DFT results

We ran r²SCAN on Y2AgSi (space group Amm2) and found that its real part of the dielectric constant at a wavelength of 633 nm is -0.35 and its imaginary part of the relative permittivity at 633 nm is 18.
We ran r²SCAN on tetragonal BaAu3Si (space group P4/nmm, no. 129) and found that its elastic constant C11 is 92.0 GPa, its elastic constant C12 is 65.0 GPa, its elastic constant C13 is 71.8 GPa, its elastic constant C33 is 116 GPa, its elastic constant C44 is 32.4 GPa and its elastic constant C66 is 39.6 GPa.
When orthorhombic BaCaHgP2 (space group Cmc21, no. 36) is calculated with r2SCAN+rVV10, the modulus of the calcium nuclear quadrupole coupling e²Qq/h is 1.12 MHz and the highest nuclear quadrupole resonance frequency of calcium is 0.234 MHz.
When tetragonal SmGdV2O8 (space group I-4m2, no. 119) is calculated with r²SCAN (remark: 4f levels left out), the calculated bandgap energy is 3.34 eV.
When monoclinic Ni8Ir2Ga (space group C2/m, no. 12) is calculated with r²SCAN, the ⟨V_Bader⟩(Ni) is 10.5 Å^3, the ⟨V_Bader⟩(Ir) is 15.5 Å^3 and the ⟨V_Bader⟩(Ga) is 11.3 Å^3.
When trigonal Sr3Ti2RuO9 (space group P-3m1, no. 164) is calculated with r²SCAN, the formation energy per atom is -3.00 eV atom⁻¹.
When Sc5PtAu2 (space group Pbam) is calculated with r²SCAN, the electronic DOS at the Fermi energy is 0.76 per eV per atom.
We ran r²SCAN on AgAlS2 (space group R-3m) and found that its mn* parallel to the (001) plane is 0.42 m₀ and its effective electron mass in the c direction is 0.41 m₀.
When monoclinic CuNiSe4 (space group P21/c, no. 14) is calculated with r²SCAN, the Cu 3d orbital occupancy per atom is 9.6, the mean energy of the filled copper 3d states measured from the Fermi level is -2.61 eV, the Ni 3d orbital occupancy per atom is 8.6, the mean energy of the filled nickel 3d states measured from the Fermi level is -2.72 eV, the Se 4p orbital occupancy per atom is 4.4 and the mean energy of the filled selenium 4p states measured from the Fermi level is -4.01 eV.
When tetragonal TaPt9Cu2 (space group P4/mmm, no. 123) is calculated with r²SCAN, the formation energy per atom is -0.36 eV atom⁻¹.
When triclinic NaSrP3O9 (space group P-1, no. 2) is calculated with r2SCAN+SOC, the valence-band spin splitting Δv is 0.00 meV, the α (VB spin splitting) is 0.00 eV Å, the conduction-band spin splitting Δc is 0.00 meV and the CB spin-splitting coefficient α is 0.00 eV Å.
When rhombohedral YAgAl2 (space group R-3m, no. 166) is calculated with r²SCAN, the plasma frequency ωp is 3.36 eV, the square root of the mean-square Fermi velocity is 3.93 ×10⁵ m/s, the resistivity–mean free path product (ρλ) is 18.9 ×10⁻¹⁶ Ω m², the lowest Drude plasma frequency is 2.61 eV, the max. plasma freq. is 3.68 eV and the resistivity–mean free path product along the best axis is 16.3 ×10⁻¹⁶ Ω m².
We ran r²SCAN on cubic Mo3Cr3C (space group Fd-3m, no. 227) and found that its principal component of the electric field gradient at the molybdenum site is 4.68 ×10²¹ V/m², its Mo quadrupolar asymmetry parameter ηQ is 0.56, its modulus of the molybdenum nuclear quadrupole coupling e²Qq/h is 2.49 MHz, its highest nuclear quadrupole resonance frequency of molybdenum is 0.708 MHz and its principal component of the electric field gradient at the carbon site is 0.04 ×10²¹ V/m².
When PdCuP (space group F-43m) is calculated with r²SCAN, the Pd 4d PDOS at EF (states/eV/Pd atom) is 0.44, the Cu 3d PDOS at EF (states/eV/Cu atom) is 0.19 and the P 3p PDOS at EF (states/eV/P atom) is 0.59.
When Cs3BaSr2Br9 (space group P-3m1) is calculated with r2SCAN+rVV10, the CBM effective mass is 0.41 m₀.
When monoclinic Bi2TeSI2 (space group Pm, no. 6) is calculated with r2SCAN+rVV10, the ⟨V_Bader⟩(Bi) is 25.2 Å^3, the ⟨V_Bader⟩(Te) is 43.7 Å^3, the ⟨V_Bader⟩(S) is 33.9 Å^3 and the ⟨V_Bader⟩(I) is 46.0 Å^3.
We ran r²SCAN on orthorhombic K2BiWO4(PO4) (space group Ibca, no. 73) and found that its G is 19.4 GPa, its Young modulus is 51.8 GPa, its negative ratio of transverse to axial strain is 0.34, its density is 4.81 g cm⁻³, its hydrostatic bulk modulus is 52.5 GPa and its AU is 2.7.
We ran r²SCAN on BaNb3O7N (space group Cm) and found that its elastic constant C46 is -2.0 GPa.
When hexagonal CrNb3S6 (space group P6322, no. 182) is calculated with r²SCAN, the G is 71.8 GPa, the Young modulus is 170 GPa, the negative ratio of transverse to axial strain is 0.18, the density is 4.91 g cm⁻³, the hydrostatic bulk modulus is 87.6 GPa and the AU is 0.14.
When monoclinic ScPd4In (space group C2/m, no. 12) is calculated with r²SCAN, the Sc 3d orbital occupancy per atom is 1.7, the mean energy of the filled scandium 3d states measured from the Fermi level is -2.70 eV, the Pd 4d orbital occupancy per atom is 9.4, the mean energy of the filled palladium 4d states measured from the Fermi level is -2.93 eV, the In 5s orbital occupancy per atom is 1.1 and the mean energy of the filled indium 5s states measured from the Fermi level is -6.44 eV.
We ran HSE on monoclinic SrCa2PbSe4 (space group P2/m, no. 10) and found that its calculated bandgap energy is 2.85 eV.
When Er2Pd2Pb (space group P4/mbm) is calculated with r²SCAN, the B0 is 94 GPa.
We ran r2SCAN shifted to the HSE06 gap on monoclinic NaInP2O7 (space group C2, no. 5) and found that its direct absorption onset at α = 1 μm⁻¹ is 6.47 eV, its calculated absorption threshold measured from the band-gap energy is 0.60 eV, its direct absorption onset at α = 10 μm⁻¹ is 7.26 eV, its α at 589 nm (direct transitions only) is 0.00 per μm and its photovoltaic efficiency limit of a 0.5 μm film from direct optical transitions is 0.0 %.
We ran r²SCAN on La8PdAl2 (space group C2/m) and found that its interband imaginary permittivity ε″ at 3 eV is 11 and its interband imaginary permittivity ε″ at 5 eV is 4.9.
When tetragonal HfVAl6 (space group P4/mmm, no. 123) is calculated with r²SCAN, the C_abs/V of a small sphere in water (400–700 nm) is 7.9 μm²/μm³ and the C_abs/V of a small sphere in water (700–1350 nm) is 3.5 μm²/μm³.
We ran r2SCAN+rVV10 on anti-Ruddlesden-Popper Ca4Sb2O (space group I4/mmm, no. 139) and found that its average volume per atom is 25.2 Å³ per atom. When it is measured, the volume is 25.53 Å³/atom (diffraction).
When the 119Sn Mössbauer spectrum of monoclinic La6SnAs2Se3 (space group C2/m, no. 12) is calculated with r2SCAN+rVV10, the Sn isomer shift δ (vs. CaSnO3 or SnO2) is 2.02 mm/s, the electric quadrupole splitting at the tin nucleus is 0.08 mm/s, the principal component of the electric field gradient at the tin site is -0.97 ×10²¹ V/m² and the Sn quadrupolar asymmetry parameter ηQ is 0.39.
We ran r²SCAN on tetragonal Nb5Rh4Au (space group P4/mmm, no. 123) and found that its average volume per atom is 16.0 Å³ per atom.
We ran r2SCAN+U+rVV10 on rhombohedral NiPdF2 (space group R-3m, no. 166) and found that its reflectance at a wavelength of 450 nm is 33 %, its reflectance at a wavelength of 550 nm is 42 %, its reflectance at a wavelength of 633 nm is 47 % and its reflectance at a wavelength of 650 nm is 48 %.
When tetragonal La2ScSi2 (space group P4/mbm, no. 127) is calculated with r²SCAN, the μ_La is 0.04 μB and the μ_Sc is 0.15 μB.
We ran r²SCAN on Cu5Si2S7 (space group Cc) and found that its (ρλ)_max (worst transport axis) is 66.3 ×10⁻¹⁶ Ω m².
We ran r²SCAN on orthorhombic Pd6In5Ga (space group Cmmm, no. 65) and found that its shortest Pd–Ga bond length is 2.64 Å and its shortest Pd–In bond length is 2.71 Å.